Calculated properties

Li2C2O4 (P21/c) / DFT (r2SCAN) / energy of formation -1.7 eV per atom [measured: formation enthalpy -1375 kJ/mol (powder, 298.15 K, solution calorimetry)]
Ca7CdIn16O32 (P-43m) / r²SCANh / energy of formation -2.2 eV per atom
SrSnF6 (Fm-3m) / r²SCAN0 / energy of formation -3.4 eV per atom
Ta3Ga2 (P4_132) / DFT (r2SCAN) / energy of formation -0.2 eV per atom
Ag18Bi5RuSe18 (P1) / r²SCAN+rVV10 / energy of formation -0.1 eV per atom
LiIn(CN2)2 (Pbcn) / r²SCANh / energy of formation -0.3 eV per atom
monoclinic niobium ditelluride / vdW-DF-cx / energy of formation -0.5 eV per atom
tetragonal YC2 (I4/mmm) / r²SCAN+rVV10 / energy of formation -0.4 eV per atom [measured: formation enthalpy -26 kcal/mol (298.15 K)]
Ca2LaIr (Cmcm) / r²SCAN+rVV10 / energy of formation -0.4 eV per atom
Hg8Zn7BeS16 (P1) / r²SCANh / energy of formation -0.6 eV per atom
trinickel silicide (I-4) / DFT (r2SCAN) / energy of formation -0.4 eV per atom [measured: Ni3Si (β', cubic, Pm-3m): formation enthalpy -35.5 kcal/mol, or -0.385 eV/atom]
Rb7Na4SrCe4F24 (Cmm2) / r²SCAN+U / energy of formation -3.5 eV per atom